{"formula": "Ge2SnTiO6", "sg": "#25", "xc": "SevenNet-l3i5 (machine-learned potential)", "volume [Å³/atom]": 14}
{"formula": "Ba2SrHf3O9", "sg": "#164", "xc": "SevenNet-l3i5 (machine-learned potential)", "bulk modulus [GPa]": 160}
{"formula": "TaWC2", "sg": "#25", "xc": "DFT (PBEsol)", "remark": "doubtful: it includes the strain energy of another functional's geometry", "formation energy per atom [eV atom⁻¹]": -0.2}
{"formula": "arsenic pentafluoride", "sg": "#87", "case": "-0.8% biaxial strain in the (001) plane", "xc": "r²SCAN+D4", "volume [Å³/atom]": 12, "expt.": "unstrained AsF5 (P63/mmc): volume = 15.42 Å³/atom (diffraction)"}
{"formula": "potassium hexafluorogermanate", "sg": "#164", "xc": "r2SCAN meta-GGA", "theoretical energy band gap [eV]": 7.0}
{"formula": "NaCaAsO4", "sg": "#62", "case": "+4.5% biaxial strain in the (001) plane, other dimensions held", "xc": "DFT (PBE)", "average in-plane stress (σxx + σyy)/2 (tensile > 0) [GPa]": 5.216}
{"formula": "ordered Na2Se0.25S0.75", "sg": "#221", "xc": "AM05", "me* [m0]": 0.28}
{"formula": "Zn2SnGeO6", "sg": "#146", "case": "-1.5% uniaxial strain along [0001]", "xc": "DFT (PBEsol)", "mean ε_trans [%]": 0.378}
{"formula": "Eu2Mn3O5", "sg": "#71", "xc": "PBE+U", "formation energy per atom [eV atom⁻¹]": -2.3}
{"formula": "InGaAlP3", "sg": "#8", "xc": "GFN1-xTB (tight binding)", "volume [Å³/atom]": 23}
{"formula": "beta-quartz germanium dioxide", "sg": "#180", "xc": "AM05", "me* [m0]": 0.39}
{"formula": "Sn5Zn2O7", "sg": "#12", "xc": "DFT (PBEsol)", "reciprocal of the direction-averaged inverse hole effective mass [m0]": 0.225}
{"formula": "GaNbC2", "sg": "#186", "case": "+3% biaxial strain in the (11-20) plane", "xc": "DFT (PBEsol)", "lowest zone-centre optic mode frequency (negative when imaginary) [cm-1]": 78.75}
{"formula": "scandium aluminate", "sg": "#161", "xc": "DFT (PBE)", "theoretical energy band gap [eV]": 4.7}
{"formula": "Cu2InAlO4", "sg": "#164", "xc": "DFT-LDA", "formation energy per atom [eV atom⁻¹]": -1.7}
{"formula": "lanthanum arsenide", "sg": "#194", "case": "at 1 GPa", "xc": "DFT-LDA", "remark": "doubtful: it includes the strain energy of another functional's geometry", "H − HB1 [meV/atom]": 131.0}
{"formula": "Cd2PI", "sg": "#156", "xc": "PET-OMAD-S (machine-learned potential)", "arithmetic mean of the Voigt and Reuss shear moduli [GPa]": 11.95, "Hill Young's modulus EH [GPa]": 31.74, "C11 [GPa]": 71.35, "C12 [GPa]": 38.18, "C13 [GPa]": 10.84, "C33 [GPa]": 38.72}
{"formula": "HfTa3NbC5", "sg": "#107", "xc": "SevenNet-l3i5 (machine-learned potential)", "volume [Å³/atom]": 12}
{"formula": "ordered AlAs0.5P0.5", "sg": "#156", "case": "+3% biaxial strain in the (10-10) plane", "xc": "SevenNet-0 (machine-learned potential)", "lowest zone-centre optic mode frequency (negative when imaginary) [cm-1]": 101.7}
{"formula": "Pt3PdGeSi3", "sg": "#6", "xc": "DFT (PBEsol)", "volume [Å³/atom]": 15}
{"formula": "CaGd2NdSi8", "sg": "#115", "xc": "PBE+U", "remark": "4f levels left out", "theoretical lowest unoccupied minus highest occupied band energy on the Brillouin-zone sampling grid (can exceed the band gap, 0 if smaller than 0.1 eV) [eV]": 0.00}
{"formula": "CSi3", "sg": "#160", "xc": "DFT (PBEsol)", "remark": "without LO-TO splitting", "maximum zone-center phonon frequency (no LO-TO splitting) [cm-1]": 706}
{"formula": "wurtzite BP", "sg": "P63mc", "xc": "r²SCAN+SOC", "theoretical energy band gap [eV]": 1.2, "expt.": "BP (phase not stated): band gap = 2.1 eV (indirect, approximate)"}
{"formula": "MoNb2N3", "sg": "#189", "xc": "optB88-vdW", "density of states N(E) averaged over approximately EF ± 0.4 eV [states/eV per atom]": 0.356}
{"formula": "CoNiCu2", "sg": "#99", "case": "-1.2% biaxial strain in the (001) plane", "xc": "DFT-LDA", "density of states N(E) averaged over approximately EF ± 0.2 eV [states/eV per atom]": 0.758, "avg. Fermi velocity vF [10⁵ m/s]": 3.360, "spin polarization near the Fermi level [%]": -44.85, "maximum local spin moment [μ_B]": 1.407, "strain-induced change in total energy [meV/atom]": 2.333, "average in-plane stress (σxx + σyy)/2 (tensile > 0) [GPa]": -2.999}
{"formula": "BaCaGa4O8", "sg": "#44", "case": "+1% biaxial strain in the (001) plane", "xc": "DFT (PBEsol)", "first-shell Ga bond distance (max.) [Å]": 1.854, "strain perpendicular to the (001) plane [%]": -0.780}
{"formula": "InGa3Al2N6", "sg": "#8", "xc": "MACE-MPA-0 (machine-learned potential)", "arithmetic mean of the Voigt and Reuss shear moduli [GPa]": 96.22, "Hill Young's modulus EH [GPa]": 241.1}
{"formula": "CaF2", "sg": "Fm-3m", "xc": "SevenNet-l3i5+D3(BJ) (machine-learned potential)", "formation energy per atom [eV atom⁻¹]": -4.0, "expt.": "formation enthalpy = -1219.6 kJ/mol"}
{"formula": "AgGaSSe", "sg": "#6", "xc": "PBE+D3(BJ)", "volume [Å³/atom]": 19}
{"formula": "TaRuIrCo", "sg": "#47", "case": "+1.6% uniaxial strain along [100]", "xc": "r2SCAN meta-GGA", "lattice parameter along the a axis [Å]": 3.829, "unit cell dimension b [Å]": 3.778, "c-axis length [Å]": 3.833, "mass density [g/cc]": 15.97, "average distance from each atom to its closest neighbor [Å]": 2.690, "shortest Ru nearest-neighbour distance [Å]": 2.690}
{"formula": "cementite-type nickel carbide", "case": "+3.6% uniaxial strain along [001]", "xc": "r2SCAN meta-GGA", "first-shell Ni bond distance (max.) [Å]": 1.991, "mean ε_trans [%]": -1.187}
{"formula": "HfSSe", "case": "isolated sheet, +1% biaxial strain in its plane", "xc": "DFT-LDA", "remark": "doubtful", "IP [eV]": 5.9}